Simulation summary

compound & symmetry & theory & remark & highest Γ-point phonon frequency [1/cm] & lab value \\
\hline
Sn$_{4}$As$_{3}$ & No. 166 & BEEF-vdW & without LO-TO splitting & 162 & Sn4As3 (R3m): highest zone-centre phonon 178 cm⁻¹ (single crystal, polarized Raman) \\